Crystal & Symmetry & measured & Method & Remark & Result \\
\hline
CsHgTe & #71 & - & r²SCAN & - & bulk modulus B_0 16 GPa \\
CaInCrS4 & #74 & - & r²SCAN & - & D_calc 3.49 g/cm^3; energy above the lowest-energy combination of other phases 105 meV per atom; cohesive energy 4.07 eV per atom \\
CuHf6N4 & Cmcm & - & r²SCAN & - & bulk modulus B_0 223 GPa \\
AgInAl4Se8 (100) surface & #5 & - & r²SCAN & - & surface energy γ 0.45 J/m² \\
Mg3ZnO4 & Pm-3m & - & r2SCAN for the defects, against the other code's G0W0 band edges & - & p-type doping limit above the G0W0 VBM 0.33 eV; n-type dopability limit E_C − E_F (E_C from one-shot GW) 1.15 eV \\
Li7O2Br2Cl & #139 & - & r²SCAN & - & magnetic moment per atom 0.00 μB/atom \\
HfRhBi & F-43m & - & r²SCAN & - & shear modulus of elasticity 57 GPa; Young's modulus (Y) 150 GPa \\
Nd3TiSb5 & P63/mcm & - & HSE06 & 4f levels left out & calculated band-gap energy 0.00 eV \\
K2MnF8 & Pnma & - & r2SCAN+rVV10 & - & D_calc 3.35 g/cm^3; energy above the lowest-energy combination of other phases 234 meV per atom; cohesive energy 3.40 eV per atom \\
Ba2Sc2O5 & #46 & - & r²SCAN & - & self-trapping energy for holes 0.40 eV; single-particle level of the hole polaron measured from the VBM 1.26 eV; depth of the self-trapped hole level on O 1.26 eV \\
Co4Ni3 & P63/m & - & PBEsol & - & magnetic moment per atom 1.21 μB/atom \\
Zr5As2Te4 & C2/m & - & r2SCAN+rVV10, harmonic & - & softest optical mode frequency at the Γ point (r2SCAN, negative for an unstable mode) 59 cm-1; r2SCAN maximum zone-center phonon frequency without the nonanalytic correction 263 cm-1; lowest cell-doubling phonon frequency (r2SCAN, negative if imaginary) 39 cm-1; wavenumber of the largest imaginary mode at the r²SCAN level (written as negative, 0 if absent) 0 cm-1; r²SCAN maximum phonon frequency ω_max 265 cm-1; avg. phonon freq. (DFT, r2SCAN) 145 cm-1 \\
VCr2C2 & #63 & volume = 9.27 Å³/atom (diffraction) & r2SCAN+rVV10 & - & V/N 9.5 Å3/atom \\
Ca2In & #194 & - & r²SCAN & - & magnetic moment per atom 0.00 μB/atom \\
SrLaMnSbO6 & #4 & - & r2SCAN+U & - & shear modulus of elasticity 64 GPa; Young's modulus (Y) 167 GPa \\
β-Mn-type Mo3Al2C (110) surface & - & - & r²SCAN & - & work function φ 4.35 eV \\